Simulation summary

Li2CuAs in Fm-3m
functional: vdW-DF-cx
electronic density of states near the Fermi level (within about 0.2 eV): 0.296 states/eV per atom
average band velocity magnitude at EF: 5.645 10⁵ m/s

ZrVSi2 in Pmc21, at the lattice parameters of ZrTiSi2
functional: PBE
electronic density of states near the Fermi level (within about 0.2 eV): 0.686 states/eV per atom

AlVGe2 in R3m
functional: TPSS
remark: doubtful
electronic density of states near the Fermi level (within about 0.2 eV): 0.663 states/eV per atom

AgCu2Al in R-3m, pressurized to 8 GPa
functional: PBEsol
electronic density of states near the Fermi level (within about 0.2 eV): 0.267 states/eV per atom

ZrTi2VSi4 in Pmmm
functional: r2SCAN+D3(BJ)-ATM
electronic density of states near the Fermi level (within about 0.2 eV): 0.532 states/eV per atom

Nb2V2CN3 in Imm2
functional: r2SCAN+rVV10
electronic density of states near the Fermi level (within about 0.2 eV): 0.492 states/eV per atom

hexagonal close-packed Cd, (0001) biaxial strain, ε = -1%
functional: AM05
remark: doubtful
electronic density of states near the Fermi level (within about 0.2 eV): 0.204 states/eV per atom

Ni5Zn4Ga in P4/m, -3.6% axial strain along [001] at fixed cross-section
functional: PBE
electronic density of states near the Fermi level (within about 0.2 eV): 0.445 states/eV per atom
strain-induced change in total energy: 11.01 meV atom⁻¹
σ (uniaxial, tension positive): -8.241 GPa

PtPd2NiSi4 in Pm
functional: LDA
remark: doubtful: the k-mesh, or the interpolation on it, may be too coarse
electronic density of states near the Fermi level (within about 0.2 eV): 0.282 states/eV per atom

TaMoAs2I2 in Cm, +2% uniaxial strain along [010], other dimensions held
functional: PBE+D3(BJ)
remark: doubtful
electronic density of states near the Fermi level (within about 0.2 eV): 0.381 states/eV per atom

MnCo3 in P4/mmm, +2% biaxial strain in the (001) plane
functional: revPBE
electronic density of states near the Fermi level (within about 0.2 eV): 0.966 states/eV per atom
average band velocity magnitude at EF: 2.151 10⁵ m/s
spin polarization near the Fermi level: -67.25 %
largest local spin magnetic moment μ_spin: 3.291 Bohr magnetons
strain-induced change in total energy: 5.367 meV atom⁻¹
average in-plane stress (tensile positive): 3.744 GPa
observed: unstrained Co0.75Mn0.25 (alloy, Fm-3m): ordered moment 0.6 μB (for Co, average moment)

MoReTe4 in P-6m2, pressurized to 1.5 GPa
functional: LDA
electronic density of states near the Fermi level (within about 0.2 eV): 0.609 states/eV per atom
largest local spin magnetic moment μ_spin: 0.000 Bohr magnetons

PdTaNbS6, two-dimensional (2D) nanosheet
functional: PBE
electronic density of states near the Fermi level (within about 0.2 eV): 0.164 states/eV per atom

TaW3Si3Ge in Pmm2, (100) biaxial strain, ε = -2.4%
functional: LDA
electronic density of states near the Fermi level (within about 0.2 eV): 0.559 states/eV per atom

Zr4CN2 in I4/mmm, +1% uniaxial strain along [110]
functional: PBEsol
electronic density of states near the Fermi level (within about 0.2 eV): 0.516 states/eV per atom
strain-induced change in total energy: 1.039 meV atom⁻¹
σ (uniaxial, tension positive): 2.433 GPa

NbSi4C5 in I-4m2, [001] axis strained uniaxially by +1%
functional: PBE
electronic density of states near the Fermi level (within about 0.2 eV): 0.315 states/eV per atom
strain-induced change in total energy: 0.937 meV atom⁻¹
σ (uniaxial, tension positive): 2.711 GPa

ordered AlAs0.2Sb0.8 in P4/mmm
functional: PBE
remark: doubtful
electronic density of states near the Fermi level (within about 0.2 eV): 0.456 states/eV per atom

CuAl3 in C2/m, +2.4% axial strain along [100] at fixed cross-section
functional: PBE
electronic density of states near the Fermi level (within about 0.2 eV): 0.357 states/eV per atom

Zr2InS3 in P-3m1, pressurized to 1 GPa
functional: PBE+SOC
electronic density of states near the Fermi level (within about 0.2 eV): 0.470 states/eV per atom

TaSiC2 in P63mc
functional: r2SCAN
electronic density of states near the Fermi level (within about 0.2 eV): 0.311 states/eV per atom

rock-salt LaS in Fm-3m
functional: PBEsol
electronic density of states near the Fermi level (within about 0.2 eV): 0.547 states/eV per atom
average band velocity magnitude at EF: 7.217 10⁵ m/s
melting temperature: 2628 K
observed: melting point 2330 °C

Sr2TiNbO6 in Fm-3m, [110] axis strained uniaxially by +0.5%
functional: PBEsol
electronic density of states near the Fermi level (within about 0.2 eV): 0.204 states/eV per atom
strain-induced change in total energy: 0.222 meV atom⁻¹
σ (uniaxial, tension positive): 1.223 GPa

Ru3Co2Ni in P-3m1, at the lattice parameters of Fe3Co2Ni
functional: PBE
electronic density of states near the Fermi level (within about 0.2 eV): 1.288 states/eV per atom
spin polarization near the Fermi level: -34.85 %
largest local spin magnetic moment μ_spin: 1.165 Bohr magnetons

IrPtCu6 in P-6m2
functional: PBEsol
electronic density of states near the Fermi level (within about 0.2 eV): 0.614 states/eV per atom

SrCo2As2 in I4/mmm
functional: r2SCAN
electronic density of states near the Fermi level (within about 0.2 eV): 0.557 states/eV per atom
spin polarization near the Fermi level: 21.56 %
largest local spin magnetic moment μ_spin: 0.627 Bohr magnetons

ordered Ba0.5Sr0.5CuO2 in Amm2
functional: PBEsol
electronic density of states near the Fermi level (within about 0.2 eV): 0.181 states/eV per atom

rock-salt VH in Fm-3m
functional: PBE
electronic density of states near the Fermi level (within about 0.2 eV): 0.781 states/eV per atom
average band velocity magnitude at EF: 3.052 10⁵ m/s

NiCu2Hg in P4/mmm
functional: r2SCAN
electronic density of states near the Fermi level (within about 0.2 eV): 0.306 states/eV per atom
average band velocity magnitude at EF: 5.369 10⁵ m/s

LiPt3B in P6/mmm
functional: PBEsol
electronic density of states near the Fermi level (within about 0.2 eV): 0.302 states/eV per atom

LaGa2 in P6/mmm
functional: PBEsol
electronic density of states near the Fermi level (within about 0.2 eV): 0.552 states/eV per atom
average band velocity magnitude at EF: 4.570 10⁵ m/s
melting temperature: 1620 K
observed: melting point 1450 °C, or 1723 K (congruent)

FeB-type MnB, ferromagnetic (010) planes stacked antiferromagnetically
functional: PBE
electronic density of states near the Fermi level (within about 0.2 eV): 0.909 states/eV per atom
largest local spin magnetic moment μ_spin: 1.281 Bohr magnetons

CuIn in R-3m
functional: r2SCAN+rVV10
electronic density of states near the Fermi level (within about 0.2 eV): 0.379 states/eV per atom